{"compound": "crednerite CuMnO2", "method": "r²SCAN+U, Reuss's bound, as under hydrostatic pressure", "bulk modulus [GPa]": 112, "experiment": "bulk modulus = 116 GPa (monoclinic distorted delafossite, powder, synchrotron XRD in diamond anvil cell)"}
{"compound": "argutite (GeO2)", "method": "optB88-vdW", "bulk modulus [GPa]": 216, "experiment": "bulk modulus = 257.6 GPa (rutile structure, 298 K, adiabatic)"}
{"compound": "szomolnokite (FeSO4·H2O)", "space_group": "C2/c", "method": "RPBE", "bulk modulus [GPa]": 38, "experiment": "bulk modulus = 45.2 GPa (high-pressure XRD)"}
{"compound": "diopside (CaMgSi2O6)", "method": "MS2, Reuss's bound, as under hydrostatic pressure", "bulk modulus [GPa]": 111, "experiment": "bulk modulus = 114 GPa (diopside, 298 K, isothermal)"}
{"compound": "hexagonal ReB2", "space_group": "P63/mmc", "method": "BLYP", "bulk modulus [GPa]": 309, "experiment": "bulk modulus = 360 GPa (hexagonal ReB2, synchrotron powder XRD in diamond anvil cell)"}
{"compound": "Ti2SnC MAX phase", "space_group": "P6_3/mmc", "method": "vdW-DF-cx", "bulk modulus [GPa]": 147, "experiment": "bulk modulus = 152 GPa (211 MAX phase, hexagonal, powder, 300 K, high-pressure synchrotron XRD in DAC)"}
{"compound": "tetragonal Mn3O4", "space_group": "I4_1/amd", "method": "r²SCAN+rVV10, under hydrostatic pressure", "bulk modulus [GPa]": 147, "experiment": "bulk modulus = 134 GPa (tetragonal spinel, powder, high-pressure XRD)"}
{"compound": "Na2Mg(CO3)2", "space_group": "R-3", "method": "revPBE, Reuss's bound, as under hydrostatic pressure", "bulk modulus [GPa]": 44, "experiment": "bulk modulus = 68.6 GPa (single crystal, synchrotron single-crystal XRD in a diamond-anvil cell)"}
{"compound": "rock-salt YbSe", "space_group": "Fm-3m", "method": "PET-OMat, Reuss's bound at 300 K, on a structure that the potential relaxed and DFT didn't", "bulk modulus [GPa]": 78, "experiment": "bulk modulus = 61 GPa (298 K)"}
{"compound": "C14 TiCr2", "space_group": "P6_3/mmc", "method": "DFT (LDA)", "bulk modulus [GPa]": 228, "experiment": "bulk modulus = 159 GPa (C14)"}
{"compound": "tetragonal BiCuOSe", "space_group": "P4/nmm", "method": "HSE06+D3", "bulk modulus [GPa]": 100, "experiment": "bulk modulus = 83 GPa (powder, synchrotron XRD in diamond anvil cell)"}
{"compound": "monoclinic Cu2GeS3", "method": "vdW-DF3-opt2", "bulk modulus [GPa]": 77}
{"compound": "tetragonal Be4B", "space_group": "P4/nmm", "method": "r²SCAN+D4", "bulk modulus [GPa]": 142, "experiment": "bulk modulus = 132 GPa (ceramic, contains BeO and BeB2 impurities and some porosity)"}
{"compound": "strontianite (SrCO3)", "space_group": "Pnma", "system": "on the r2SCAN structure", "method": "AFQMC, under hydrostatic pressure", "remark": "in a supercell of 20 atoms, carried to the infinite crystal by the RPA", "bulk modulus [GPa]": 60, "experiment": "bulk modulus = 58 GPa (strontianite, isothermal, pressure derivative assumed 4, DAC compression)"}
{"compound": "Cr2GeC MAX phase", "space_group": "P6_3/mmc", "method": "B3LYP", "bulk modulus [GPa]": 134, "experiment": "bulk modulus = 169 GPa (anvil cell compression)"}
{"compound": "anti-NiAs-type CrH", "method": "DFT-PBEsol", "bulk modulus [GPa]": 271, "experiment": "bulk modulus = 248 GPa (298 K, DAC XRD compression)"}
{"compound": "euclase (BeAlSiO4(OH))", "method": "revPBE+D3", "bulk modulus [GPa]": 144, "experiment": "bulk modulus = 159 GPa (euclase, single crystal, isothermal, pressure derivative assumed 4, static compression)"}
{"compound": "huanzalaite (MgWO4)", "method": "revPBE+D3", "bulk modulus [GPa]": 140, "experiment": "bulk modulus = 160 GPa (wolframite, powder, high-pressure x-ray diffraction)"}
{"compound": "uvarovite garnet Ca3Cr2Si3O12", "method": "revPBE", "bulk modulus [GPa]": 133, "experiment": "bulk modulus = 165.2 GPa (uvarovite)"}
{"compound": "skutterudite LaRu4P12", "method": "PBE0", "bulk modulus [GPa]": 186, "experiment": "bulk modulus = 170 GPa (synchrotron powder XRD in diamond anvil cell to 10 GPa)"}
{"compound": "β-GaS", "space_group": "P63/mmc", "method": "PBE0, Reuss's bound, as under hydrostatic pressure", "bulk modulus [GPa]": 2, "experiment": "bulk modulus = 37 GPa"}
{"compound": "tetragonal ErVO4", "space_group": "I4_1/amd", "method": "DFT (LDA)", "bulk modulus [GPa]": 162, "experiment": "bulk modulus = 134 GPa (single crystal, single-crystal XRD in helium)"}
{"compound": "O'3-NaNiO2", "method": "r²SCAN+U, Reuss's bound at 300 K", "bulk modulus [GPa]": 113, "experiment": "bulk modulus = 119.6 GPa (monoclinic Jahn-Teller distorted layered, 290 K, high-pressure neutron powder diffraction)"}
{"compound": "2H-MoSe2", "space_group": "P63/mmc", "method": "revTPSS", "bulk modulus [GPa]": 33, "experiment": "bulk modulus = 45.7 GPa"}